First-principles data

compound & symmetry & case & experiment & method & remark & result \\
\hline
Pb2TiNbO6 & P4/mmm, no. 123 & - & - & PBEsol & - & mean atomic volume 13 A^3/atom \\
Cr2SbTe & P-6m2, no. 187 & -2.4% biaxial strain in the (0001) plane & - & r2SCAN & - & (0001) out-of-plane strain 2.318 % \\
Hf2N2FBr & - & isolated sheet & - & PBE & doubtful & E_vac − E_VBM 6.4 eV \\
CsMn2P2 & I4/mmm & +1.6% biaxial strain in the (001) plane & - & MACE-MPA-0 (machine-learned potential) & - & elastic strain energy 4.001 meV/atom; mean in-plane stress σ_∥ (positive = tensile) 1.834 GPa \\
MgZnSn2O6 & R3, no. 146 & -1.5% biaxial strain in the (0001) plane & - & PBEsol & doubtful & directional harmonic mean hole mass ⟨1/m_h*⟩⁻¹ 1.896 m_e \\
millerite (nickel(II) sulfide) & R3m, no. 160 & - & - & PBEsol & - & near-Fermi-level density of states (DOS, window half-width ≈ 0.2 eV) 0.465 states/eV per atom \\
rocksalt titanium nitride & Fm-3m, no. 225 & +1.5% uniaxial strain along [111], other dimensions held & - & MEAM (force field) & without LO-TO splitting & ω_max(Γ) 467 cm^-1 \\
HfTaMoC3 & P3m1, no. 156 & +3% shear strain between [1-100] and [11-20] & - & MACE-MPA-0 (machine-learned potential) & - & elastic strain energy 5.902 meV/atom; shear stress τ 5.571 GPa \\
Gd2Au3In5 & P-4m2, no. 115 & - & - & PBE+U & - & net magnetic moment μ 0.0 Bohr magnetons per atom \\
MgCoTe2 & P-4m2, no. 115 & - & - & revPBE & not the ground state; doubtful & ΔH_f -0.2 eV atom⁻¹ \\
Hf2CAs & R-3m, no. 166 & - & - & PET-OMAD-S (machine-learned potential) & - & mean atomic volume 15 A^3/atom \\
CoPt2Ni & Cmmm, no. 65 & - & - & PBE & - & near-Fermi-level density of states (DOS, window half-width ≈ 0.2 eV) 1.292 states/eV per atom; avg. Fermi velocity v_F 2.955 10⁵ m/s; electron spin polarization in an energy window around E_F -63.66 %; largest single-site spin moment (m_max) 1.928 Bohr magnetons; Drude plasma energy ħω_p averaged over directions 6.362 eV; product of resistivity and electron mean free path, averaged over directions 5.994 10⁻¹⁶ Ω m² \\
CuAl7 & C2/m, no. 12 & at 3 GPa & - & PBEsol & - & mean atomic volume 15 A^3/atom \\
zinc sulfide & P63/mmc, no. 194 & - & ZnS (8-layer polytype, P63mc): volume = 19.71 Å³/atom (diffraction) & r²SCAN+D3(BJ) & - & mean atomic volume 16 A^3/atom \\
PtCuIn & F-43m, no. 216 & - & - & PBE & - & near-Fermi-level density of states (DOS, window half-width ≈ 0.2 eV) 0.400 states/eV per atom; avg. Fermi velocity v_F 9.678 10⁵ m/s \\
NbW3S7Se & Pm & -1% biaxial strain in the (001) plane & - & GFN1-xTB (tight binding) & - & elastic strain energy 2.053 meV/atom; mean in-plane stress σ_∥ (positive = tensile) -2.120 GPa \\
CSi3 & Fmm2, no. 42 & - & - & PBE & - & density 2.554 g/cc; average distance from each atom to its closest neighbor 1.950 Å; length of lattice vector a 3.392 Å; cell parameter along the b axis 8.881 Å; c lattice constant 8.312 Å; average distance from the C site to its 4 nearest neighbors 1.954 Å \\
Ba2HfPbO6 & P4/mmm & -1.2% uniaxial strain along [001] & - & HSE06 & - & computed E_gap 1.8 eV \\
Cs2Pb2Cl3Br3 & P-4m2, no. 115 & at 2 GPa & - & PBEsol & - & volume strain ε_V -7.088 % \\
NaPSe2 & C2/m, no. 12 & - & - & r2SCAN & - & mean atomic volume 27 A^3/atom \\
PdNiGeSi & Pmc21 & -2.4% uniaxial strain along [100] & - & LDA & - & mean atomic volume 14 A^3/atom \\
B2 TiFe & - & +2.4% biaxial strain in the (001) plane & - & PBE & doubtful & near-Fermi-level density of states (DOS, window half-width ≈ 0.2 eV) 0.321 states/eV per atom \\
K3PS2Se2 & Fmm2, no. 42 & - & - & r2SCAN & - & directional harmonic mean hole mass ⟨1/m_h*⟩⁻¹ 1.263 m_e; polycrystalline shear modulus in the Voigt-Reuss-Hill approximation 7.84 GPa; isotropic Young's modulus in the Voigt–Reuss–Hill (VRH) scheme 20.55 GPa \\
BiTeCl & - & sheet, -1.6% uniaxial strain along a shortest lattice vector & - & PBEsol & - & average distance from each atom to its closest neighbor 2.939 Å; vertical height h between the lowest and highest atoms 3.397 Å; shortest Te–neighbor distance in the first coordination shell 3.002 Å; first-shell Te bond distance (max.) 3.012 Å; in-plane lateral strain 0.409 % \\